Calculated properties

- Ag2AlAsSe4 [I-4, no. 82]: r2SCAN+rVV10 and r2SCAN main Raman peak position 161 cm-1, area % of the strongest Raman peak 32, Raman efficiency of the strongest peak 4900 ×10⁻⁹ per cm per sr, total Raman scattering efficiency 15000 ×10⁻⁹ per cm per sr, mean optical dielectric constant 8.98
- Sm3WO6(BO3) [P63, no. 173]: r2SCAN main Raman peak position 832 cm-1, area % of the strongest Raman peak 21, Raman efficiency of the strongest peak 110 ×10⁻⁹ per cm per sr, total Raman scattering efficiency 540 ×10⁻⁹ per cm per sr, mean optical dielectric constant 4.15
- K4OBr2 [I4/mmm, no. 139]: r2SCAN+rVV10 and r2SCAN main Raman peak position 170 cm-1, area % of the strongest Raman peak 92, Raman efficiency of the strongest peak 72 ×10⁻⁹ per cm per sr, total Raman scattering efficiency 78 ×10⁻⁹ per cm per sr, mean optical dielectric constant 2.56
- Heusler Co2MnGa [Fm-3m, no. 225]: r2SCAN main Raman peak position 227 cm-1
- BaAgSeF [P4/nmm]: r2SCAN main Raman peak position 68 cm-1, area % of the strongest Raman peak 35, Raman efficiency of the strongest peak 470 ×10⁻⁹ per cm per sr, total Raman scattering efficiency 1400 ×10⁻⁹ per cm per sr, mean optical dielectric constant 5.08
- Cs2LiVO4 [Cmc21]: r2SCAN main Raman peak position 847 cm-1, area % of the strongest Raman peak 27, Raman efficiency of the strongest peak 83 ×10⁻⁹ per cm per sr, total Raman scattering efficiency 310 ×10⁻⁹ per cm per sr, mean optical dielectric constant 2.95
- Ba2Lu2O5 [Ima2, no. 46]: r2SCAN main Raman peak position 615 cm-1, area % of the strongest Raman peak 19, Raman efficiency of the strongest peak 37 ×10⁻⁹ per cm per sr, total Raman scattering efficiency 190 ×10⁻⁹ per cm per sr, mean optical dielectric constant 3.79
- LiC3O3N3H3Cl [R3m, no. 160]: r2SCAN+rVV10 and r2SCAN main Raman peak position 117 cm-1, area % of the strongest Raman peak 31, Raman efficiency of the strongest peak 150 ×10⁻⁹ per cm per sr, total Raman scattering efficiency 490 ×10⁻⁹ per cm per sr, mean optical dielectric constant 2.57
- LuPd2Sn [Fm-3m, no. 225]: r2SCAN main Raman peak position 70 cm-1
- Au2GeS3 [Cmc21, no. 36]: r2SCAN+rVV10 and r2SCAN main Raman peak position 300 cm-1, area % of the strongest Raman peak 22, Raman efficiency of the strongest peak 1700 ×10⁻⁹ per cm per sr, total Raman scattering efficiency 7800 ×10⁻⁹ per cm per sr, mean optical dielectric constant 6.79
- Zn2NF [Pna21, no. 33]: r2SCAN main Raman peak position 90 cm-1, area % of the strongest Raman peak 29, Raman efficiency of the strongest peak 140 ×10⁻⁹ per cm per sr, total Raman scattering efficiency 470 ×10⁻⁹ per cm per sr, mean optical dielectric constant 3.38
- B-V2O5 [C2/c]: r2SCAN main Raman peak position 897 cm-1, area % of the strongest Raman peak 26, Raman efficiency of the strongest peak 6800 ×10⁻⁹ per cm per sr, total Raman scattering efficiency 27000 ×10⁻⁹ per cm per sr, mean optical dielectric constant 7.94 [experimental value: V2O5 (Pmmn): electronic permittivity = 4]
- AlV3O9 [C2/c, no. 15]: r2SCAN main Raman peak position 1018 cm-1, area % of the strongest Raman peak 45, Raman efficiency of the strongest peak 630 ×10⁻⁹ per cm per sr, total Raman scattering efficiency 1400 ×10⁻⁹ per cm per sr, mean optical dielectric constant 3.71
- NaSn2Cl5 [Pnnm]: r2SCAN+rVV10 and r2SCAN main Raman peak position 184 cm-1, area % of the strongest Raman peak 24, Raman efficiency of the strongest peak 660 ×10⁻⁹ per cm per sr, total Raman scattering efficiency 2800 ×10⁻⁹ per cm per sr, mean optical dielectric constant 3.99
- olivine-type Mg2SnS4: r2SCAN main Raman peak position 354 cm-1, area % of the strongest Raman peak 58, Raman efficiency of the strongest peak 1900 ×10⁻⁹ per cm per sr, total Raman scattering efficiency 3200 ×10⁻⁹ per cm per sr, mean optical dielectric constant 5.08
- TlNO2 [P3121, no. 152]: r2SCAN main Raman peak position 216 cm-1, area % of the strongest Raman peak 21, Raman efficiency of the strongest peak 500 ×10⁻⁹ per cm per sr, total Raman scattering efficiency 2400 ×10⁻⁹ per cm per sr, mean optical dielectric constant 4.10
- wurtzite LiCl: r2SCAN main Raman peak position 312 cm-1, area % of the strongest Raman peak 38, Raman efficiency of the strongest peak 2.7 ×10⁻⁹ per cm per sr, total Raman scattering efficiency 7.3 ×10⁻⁹ per cm per sr, mean optical dielectric constant 2.39 [experimental value: LiCl (Fm-3m): electronic permittivity = 2.78]
- wurtzite ZnSe: r2SCAN main Raman peak position 202 cm-1, area % of the strongest Raman peak 46, Raman efficiency of the strongest peak 12 ×10⁻⁹ per cm per sr, total Raman scattering efficiency 25 ×10⁻⁹ per cm per sr, mean optical dielectric constant 6.30 [experimental value: ZnSe (F-43m): electronic permittivity = 5.7]
- AuPS4 [P-1, no. 2]: r2SCAN+rVV10 and r2SCAN main Raman peak position 345 cm-1, area % of the strongest Raman peak 31, Raman efficiency of the strongest peak 5000 ×10⁻⁹ per cm per sr, total Raman scattering efficiency 16000 ×10⁻⁹ per cm per sr, mean optical dielectric constant 5.58
- BaSi7N10 [Pc, no. 7]: r2SCAN main Raman peak position 210 cm-1, area % of the strongest Raman peak 7, Raman efficiency of the strongest peak 11 ×10⁻⁹ per cm per sr, total Raman scattering efficiency 150 ×10⁻⁹ per cm per sr, mean optical dielectric constant 4.08
- SbSiTe3 [R-3, no. 148]: r2SCAN+rVV10 and r2SCAN main Raman peak position 109 cm-1, area % of the strongest Raman peak 41, Raman efficiency of the strongest peak 46000 ×10⁻⁹ per cm per sr, total Raman scattering efficiency 110000 ×10⁻⁹ per cm per sr, mean optical dielectric constant 15.65
- AlH2P3O10·2H2O [P2/c, no. 13]: r2SCAN+rVV10 and r2SCAN main Raman peak position 2299 cm-1, area % of the strongest Raman peak 15, Raman efficiency of the strongest peak 38 ×10⁻⁹ per cm per sr, total Raman scattering efficiency 250 ×10⁻⁹ per cm per sr, mean optical dielectric constant 2.36
- LaAlO3 [Imma, no. 74]: r2SCAN main Raman peak position 140 cm-1, area % of the strongest Raman peak 50, Raman efficiency of the strongest peak 72 ×10⁻⁹ per cm per sr, total Raman scattering efficiency 140 ×10⁻⁹ per cm per sr, mean optical dielectric constant 4.40 [experimental value: LaAlO3 (phase not stated): electronic permittivity = 4]
- MgZnSe2 [P-4m2]: r2SCAN+rVV10 and r2SCAN main Raman peak position 74 cm-1, area % of the strongest Raman peak 73, Raman efficiency of the strongest peak 58 ×10⁻⁹ per cm per sr, total Raman scattering efficiency 78 ×10⁻⁹ per cm per sr, mean optical dielectric constant 5.22
- Ag3VS4 [P-43m]: r2SCAN+rVV10 and r2SCAN main Raman peak position 301 cm-1, area % of the strongest Raman peak 43, Raman efficiency of the strongest peak 2500 ×10⁻⁹ per cm per sr, total Raman scattering efficiency 5800 ×10⁻⁹ per cm per sr, mean optical dielectric constant 5.48
- ZnIn2SnO6 [R3]: r2SCAN main Raman peak position 635 cm-1, area % of the strongest Raman peak 17, Raman efficiency of the strongest peak 50 ×10⁻⁹ per cm per sr, total Raman scattering efficiency 300 ×10⁻⁹ per cm per sr, mean optical dielectric constant 4.37
- K2CdAu4S4 [Ibam, no. 72]: r2SCAN main Raman peak position 53 cm-1, area % of the strongest Raman peak 36, Raman efficiency of the strongest peak 350 ×10⁻⁹ per cm per sr, total Raman scattering efficiency 990 ×10⁻⁹ per cm per sr, mean optical dielectric constant 5.33
- TaIrGe [F-43m, no. 216]: r2SCAN main Raman peak position 180 cm-1, area % of the strongest Raman peak 97, Raman efficiency of the strongest peak 6300 ×10⁻⁹ per cm per sr, total Raman scattering efficiency 6500 ×10⁻⁹ per cm per sr, mean optical dielectric constant 16.47
- ZnBeSe2 [Pna21, no. 33]: r2SCAN main Raman peak position 186 cm-1, area % of the strongest Raman peak 41, Raman efficiency of the strongest peak 200 ×10⁻⁹ per cm per sr, total Raman scattering efficiency 480 ×10⁻⁹ per cm per sr, mean optical dielectric constant 5.97
- Ba4InSbO8 [Cmmm]: r2SCAN main Raman peak position 528 cm-1, area % of the strongest Raman peak 43, Raman efficiency of the strongest peak 140 ×10⁻⁹ per cm per sr, total Raman scattering efficiency 330 ×10⁻⁹ per cm per sr, mean optical dielectric constant 3.97
- GeO2 [Pna21, no. 33]: r2SCAN main Raman peak position 424 cm-1, area % of the strongest Raman peak 74, Raman efficiency of the strongest peak 250 ×10⁻⁹ per cm per sr, total Raman scattering efficiency 340 ×10⁻⁹ per cm per sr, mean optical dielectric constant 2.69 [experimental value: GeO2 (P42/mnm): electronic permittivity = 4.1 (in the basal plane)]
- RhSeF [P3m1, no. 156]: r2SCAN+rVV10 and r2SCAN main Raman peak position 352 cm-1, area % of the strongest Raman peak 35, Raman efficiency of the strongest peak 2700 ×10⁻⁹ per cm per sr, total Raman scattering efficiency 7600 ×10⁻⁹ per cm per sr, mean optical dielectric constant 9.36